Computed values

ZrHfI4 [P2/m] / r²SCAN+rVV10 / E_form: -0.8 eV atom⁻¹
AuPt3Gd2Ge4 [P-4m2] / DFT (r2SCAN) / E_form: -0.8 eV atom⁻¹
Bi2NiZr4 [I4/mcm] / DFT (PBE) / E_form: -0.4 eV atom⁻¹
CuBa2LiN2 [P4_2/mnm] / DFT (r2SCAN) / E_form: -0.5 eV atom⁻¹
Li4(PO4)Br [P4/nmm] / DFT (PBE) / E_form: -2.1 eV atom⁻¹
InCdAcO4 [P4_122] / DFT (r2SCAN) / E_form: -2.2 eV atom⁻¹
CoBe [Pm-3m] / DFT (r2SCAN) / E_form: -0.2 eV atom⁻¹
WKSbO6 [F-43m] / DFT (r2SCAN) / E_form: -2.0 eV atom⁻¹
cadmium cyanamide [R3] / r²SCAN+rVV10 / E_form: 0.1 eV atom⁻¹
AuTeCl7 [P-1] / r²SCAN+D4 / E_form: -0.7 eV atom⁻¹
GaNi3Ho3 [Cmcm] / DFT (r2SCAN) / E_form: -0.5 eV atom⁻¹
dipotassium carbonate [P6_3/mmc] / DFT (PBE) / E_form: -1.8 eV atom⁻¹ [experiment: K2CO3 (monoclinic, P21/c): formation enthalpy -273.93 kcal/mol, or -1.9798 eV/atom]
V3CoB2 [Amm2] / DFT (r2SCAN) / E_form: -0.6 eV atom⁻¹
PdSb2 [Pa-3] / DFT (r2SCAN) / E_form: -0.3 eV atom⁻¹
silicon diarsenide [P-3m1] / r²SCAN+rVV10 / E_form: 0.2 eV atom⁻¹ [experiment: SiAs2 (Pbam): formation enthalpy -11.1 kJ/mol (298 K, direct synthesis drop calorimetry)]
Cu3KTe3 [Fmmm] / r²SCAN+rVV10 / E_form: -0.4 eV atom⁻¹
FeCu4LiO8 [P2/m] / DFT (r2SCAN) / E_form: -0.9 eV atom⁻¹
Cu2ZnGeSe4 [P-42m] / HSEsol / E_form: -0.5 eV atom⁻¹
Tl2SiTe3 [P-1] / DFT (r2SCAN) / E_form: -0.3 eV atom⁻¹
CoNpB4 [P4/mmm] / DFT (r2SCAN) / E_form: -0.5 eV atom⁻¹
Ta4BeB7 [C2] / DFT (r2SCAN) / E_form: -0.7 eV atom⁻¹
Ti2Br [R-3m] / HSE06+D3 / E_form: -0.3 eV atom⁻¹
Eu3Li4Sb4 [Immm] / DFT (r2SCAN) / E_form: -1.0 eV atom⁻¹
PtThGe [P6_3mc] / DFT (r2SCAN) / E_form: -1.2 eV atom⁻¹